Experimentally, unstrained SiC (84R, R3m) has a = 3.073, c = 211.12 Å. Experimentally, unstrained SiC (α (6H), P63mc) has a density of 3.2 g/cm³.
Q: What does HSE06 hybrid DFT give for 87R-SiC [R3m] (+2.4% biaxial strain in the (11-20) plane)?
A: The lattice constant a is 3.124 Å, the lattice constant c is 223.9 Å, the density is 3.109 g/cm³, the mean distance to the nearest neighbour is 1.897 Å, the shortest distance from C to its first shell of neighbours is 1.896 Å and the longest distance from C to its first shell of neighbours is 1.930 Å.

Task: estimate the DFT (PBEsol) result for U4ReOsAl6 [P-3m1] (+3% uniaxial strain along [0001]).
Answer: lattice constant a 5.171 Å, lattice constant c 9.251 Å, density 11.55 g/cm³, mean distance to the nearest neighbour 2.753 Å, shortest distance from Os to its first shell of neighbours 2.742 Å and longest distance from Os to its first shell of neighbours 3.011 Å

Q: What does DFT (PBEsol) give for Ti6Nb3FeCo2 [Cmmm]?
A: The lattice constant a is 4.225 Å, the lattice constant b is 12.63 Å, the lattice constant c is 6.645 Å, the density is 6.928 g/cm³ and the mean distance to the nearest neighbour is 2.617 Å.

Q: What does r2SCAN+D3(BJ) give for V2WTaSe8 [No. 44] (moments aligned ferromagnetically)?
A: The lattice constant a is 3.361 Å, the lattice constant b is 25.39 Å, the lattice constant c is 5.825 Å, the density is 7.339 g/cm³ and the mean distance to the nearest neighbour is 2.519 Å.

Measurements on RuBi4I2 (I4/m) find a = 11.839, c = 6.697 Å.
Q: What does HSE06+D3 give for RuBi4I2 [I4/m]?
A: The lattice constant a is 11.92 Å, the lattice constant c is 6.747 Å, the density is 8.253 g/cm³ and the mean distance to the nearest neighbour is 2.907 Å.

Q: What does r2SCAN meta-GGA give for InB3NP3 [Pm] (at 3 GPa)?
A: The lattice constant a is 5.618 Å, the lattice constant b is 2.654 Å, the lattice constant c is 7.380 Å, the density is 4.054 g/cm³, the mean distance to the nearest neighbour is 1.872 Å and the shortest distance from N to its first shell of neighbours is 1.491 Å.

Q: What does r2SCAN meta-GGA give for Ru3Mn [No. 59] (-1.2% equibiaxial strain in (001))?
A: The lattice constant a is 4.133 Å, the lattice constant b is 5.256 Å, the lattice constant c is 4.656 Å, the density is 11.76 g/cm³, the mean distance to the nearest neighbour is 2.551 Å and the shortest distance from Mn to its first shell of neighbours is 2.538 Å.

Q: What does HSE06 hybrid DFT give for Pb4Na2Rb2SbAs3 [No. 8] (-1% equibiaxial strain in (001))?
A: The lattice constant a is 25.28 Å, the lattice constant b is 4.313 Å, the lattice constant c is 7.578 Å, the density is 5.848 g/cm³, the mean distance to the nearest neighbour is 2.951 Å and the shortest distance from Pb to its first shell of neighbours is 2.804 Å.

Experiment gives GeSeTe (β) a density of 5.2 g/cm³ (after shock compression).
Task: estimate the rev-vdW-DF2 result for GeSeTe [P21/m].
Answer: lattice constant a 6.106 Å, lattice constant b 3.925 Å, lattice constant c 6.981 Å, density 5.712 g/cm³, mean distance to the nearest neighbour 2.682 Å and β of the conventional cell 104.0 °

Q: What does r2SCAN+D3(BJ) give for C2H8ClN5O [No. 2] (-3% uniaxial deformation along [001])?
A: The lattice constant a is 6.166 Å, the lattice constant b is 6.209 Å, the lattice constant c is 8.482 Å, the density is 1.604 g/cm³, the mean distance to the nearest neighbour is 1.139 Å and the shortest distance from N to its first shell of neighbours is 1.017 Å.

Q: What does r2SCAN meta-GGA give for Al6Ga2Mn [No. 190]?
A: The lattice constant a is 7.091 Å, the lattice constant c is 6.291 Å, the density is 4.319 g/cm³ and the mean distance to the nearest neighbour is 2.559 Å.

Task: estimate the HSE06 hybrid DFT result for HfBa2STe2Se [No. 71] (+0.8% equibiaxial strain in (010)).
Answer: lattice constant a 5.005 Å, lattice constant b 5.179 Å, lattice constant c 17.67 Å, density 5.941 g/cm³, mean distance to the nearest neighbour 2.902 Å and shortest distance from S to its first shell of neighbours 2.503 Å

Experimentally, Cl (Cmce) has a = 6.293, b = 4.536, c = 8.162 Å (160 K, diffraction, on the paper's own axes) and a density of 2.03 g/cm³ (solid, solid state).
Task: estimate the HSE06+D3 result for chlorine (Cl) [No. 64].
Answer: lattice constant a 6.753 Å, lattice constant b 4.447 Å, lattice constant c 8.412 Å, density 1.864 g/cm³, mean distance to the nearest neighbour 1.971 Å and shortest distance from Cl to its first shell of neighbours 1.971 Å

Q: What does HSE06 hybrid DFT give for strontium iron niobate (Sr2FeNbO6) [No. 12] (+2.4% uniaxial deformation along [010]) (remark: not the ground state)?
A: The lattice constant a is 9.639 Å, the lattice constant b is 5.733 Å, the lattice constant c is 5.594 Å, the density is 5.542 g/cm³, the mean distance to the nearest neighbour is 2.093 Å and the shortest distance from Fe to its first shell of neighbours is 1.992 Å.

Q: What does r2SCAN meta-GGA give for MgMnNb6 [No. 200] (-1.6% uniaxial deformation along [111])?
A: The lattice constant a is 5.155 Å, the density is 7.720 g/cm³, the mean distance to the nearest neighbour is 2.573 Å, the shortest distance from Mn to its first shell of neighbours is 2.826 Å, the longest distance from Mn to its first shell of neighbours is 2.893 Å and the mean transverse strain is 0.714 %.

Task: estimate the DFT (PBEsol) result for Sn2LiCl5 [No. 1] (+2% equibiaxial strain in (001)).
Answer: lattice constant a 5.650 Å, lattice constant b 6.634 Å, lattice constant c 6.769 Å, density 3.178 g/cm³, mean distance to the nearest neighbour 2.550 Å and shortest distance from Cl to its first shell of neighbours 2.428 Å

Q: What does r2SCAN meta-GGA give for Ga2Zn2YCa [No. 164] (+2% equibiaxial strain in (0001))?
A: The lattice constant a is 4.485 Å, the lattice constant c is 7.335 Å, the density is 5.188 g/cm³, the mean distance to the nearest neighbour is 2.785 Å, the shortest distance from Y to its first shell of neighbours is 3.055 Å and the longest distance from Y to its first shell of neighbours is 3.058 Å.

Experimentally, C12H16Cl4N2O6Pt (P-1) has a = 6.955, b = 8.519, c = 8.979 Å (173 K, X-ray diffraction, on the paper's own axes).
Task: estimate the r2SCAN+D3(BJ) result for C12H16Cl4N2O6Pt [No. 2] (2 GPa).
Answer: lattice constant a 6.771 Å, lattice constant b 8.073 Å, lattice constant c 8.463 Å, density 2.543 g/cm³, mean distance to the nearest neighbour 1.226 Å and shortest distance from C to its first shell of neighbours 1.078 Å

As measured, Zr0.5Ti0.5Te2 (P2/m) has c = 6.55 Å (X-ray diffraction, on the paper's own axes).
Task: estimate the r2SCAN+D3(BJ) result for ordered Zr0.5Ti0.5Te2 [No. 10].
Answer: lattice constant a 6.596 Å, lattice constant b 3.888 Å, lattice constant c 6.738 Å, density 6.242 g/cm³, mean distance to the nearest neighbour 2.806 Å and β of the conventional cell 90.00 °

Q: What does r2SCAN meta-GGA give for FeLaCN [No. 129] (20 GPa)?
A: The lattice constant a is 3.530 Å, the lattice constant c is 7.180 Å, the density is 8.194 g/cm³, the mean distance to the nearest neighbour is 1.842 Å, the shortest distance from Fe to its first shell of neighbours is 2.007 Å and the longest distance from Fe to its first shell of neighbours is 2.007 Å.

Measurements on Ag6GeSO8 (I41/amd) find a = 7.149, c = 18.063 Å (diffraction).
Q: What does r2SCAN meta-GGA give for Ag6GeSO8 [I41/amd]?
A: The lattice constant a is 6.978 Å, the lattice constant c is 18.29 Å, the density is 6.564 g/cm³, the mean distance to the nearest neighbour is 1.861 Å, the shortest distance from Ge to its first shell of neighbours is 1.767 Å and the longest distance from Ge to its first shell of neighbours is 1.767 Å.

Experiment gives unstrained AgGaTe2 (I-42d) a = 6.29, c = 11.95 Å (experiment). Experiment gives unstrained AgGaTe2 (chalcopyrite, I-42d) a density of 6.05 g/cm³ (X-ray).
Task: estimate the HSE06 hybrid DFT result for chalcopyrite silver gallium telluride (+0.5% equibiaxial strain in (001)).
Answer: lattice constant a 6.407 Å, lattice constant c 12.07 Å, density 5.803 g/cm³, mean distance to the nearest neighbour 2.684 Å, shortest distance from Te to its first shell of neighbours 2.644 Å and longest distance from Te to its first shell of neighbours 2.803 Å

Q: What does DFT (PBEsol) give for Pb4Sn2Se5Te [P3m1] (at 6 GPa)?
A: The lattice constant a is 4.179 Å, the lattice constant c is 20.55 Å, the density is 8.489 g/cm³, the mean distance to the nearest neighbour is 2.936 Å, the shortest distance from Pb to its first shell of neighbours is 2.954 Å and the longest distance from Pb to its first shell of neighbours is 3.095 Å.

Experiment gives C3H3IO2 (Cmce) a = 6.484, b = 5.637, c = 27.519 Å (213 K, diffraction, on the paper's own axes).
Task: estimate the r2SCAN+D3(BJ) result for C3H3IO2 [No. 64] (1 GPa).
Answer: lattice constant a 5.989 Å, lattice constant b 5.475 Å, lattice constant c 27.16 Å, density 2.952 g/cm³, mean distance to the nearest neighbour 1.211 Å and shortest distance from H to its first shell of neighbours 1.012 Å

Q: What does r2SCAN meta-GGA give for PdPtCoSi3 [No. 99] (5 GPa)?
A: The lattice constant a is 2.869 Å, the lattice constant c is 9.155 Å, the density is 9.796 g/cm³, the mean distance to the nearest neighbour is 2.498 Å, the shortest distance from Co to its first shell of neighbours is 2.384 Å and the longest distance from Co to its first shell of neighbours is 2.395 Å.

Task: estimate the r2SCAN meta-GGA result for CrMoSb4 [No. 8] (+1.2% equibiaxial strain in (001)).
Answer: lattice constant a 10.24 Å, lattice constant b 3.756 Å, lattice constant c 8.173 Å, density 7.909 g/cm³, mean distance to the nearest neighbour 2.805 Å and shortest distance from Cr to its first shell of neighbours 2.744 Å

Task: estimate the DFT (PBEsol) result for In2Sc2La2O [No. 139].
Answer: lattice constant a 4.497 Å, lattice constant c 16.50 Å, density 6.106 g/cm³ and mean distance to the nearest neighbour 2.615 Å

Experimentally, C22H24S4 (P-1) has a = 10.701, b = 15.76, c = 6.242 Å (293.1 K, X-ray diffraction, on the paper's own axes).
Q: What does r2SCAN+D3(BJ) give for C22H24S4 [P-1]?
A: The lattice constant a is 6.045 Å, the lattice constant b is 10.44 Å, the lattice constant c is 15.66 Å, the density is 1.407 g/cm³ and the mean distance to the nearest neighbour is 1.205 Å.

Task: estimate the r2SCAN meta-GGA result for ZrMnLi2Se4 [No. 10] (non-spin-polarized).
Answer: lattice constant a 6.247 Å, lattice constant b 3.744 Å, lattice constant c 6.775 Å, density 5.259 g/cm³ and mean distance to the nearest neighbour 2.593 Å

Task: estimate the HSE06+D3 result for GeCl3F3Si [No. 12] (4 GPa).
Answer: lattice constant a 12.38 Å, lattice constant b 9.017 Å, lattice constant c 5.562 Å, density 2.830 g/cm³, mean distance to the nearest neighbour 1.851 Å and shortest distance from Si to its first shell of neighbours 1.988 Å

Measurements on C14H14N4O6 (P-1) find a = 3.671, b = 7.603, c = 12.478 Å (single crystal, 100 K, single-crystal X-ray diffraction, on the paper's own axes).
Task: estimate the HSE06+D3 result for C14H14N4O6 [No. 2] (+1.2% uniaxial deformation along [010]).
Answer: lattice constant a 3.727 Å, lattice constant b 7.518 Å, lattice constant c 12.28 Å, density 1.627 g/cm³, mean distance to the nearest neighbour 1.134 Å and shortest distance from O to its first shell of neighbours 1.240 Å

Q: What does r2SCAN meta-GGA give for PtLa4Se3 [No. 65]?
A: The lattice constant a is 8.719 Å, the lattice constant b is 12.41 Å, the lattice constant c is 4.235 Å, the density is 7.158 g/cm³, the mean distance to the nearest neighbour is 3.004 Å and the shortest distance from Se to its first shell of neighbours is 3.039 Å.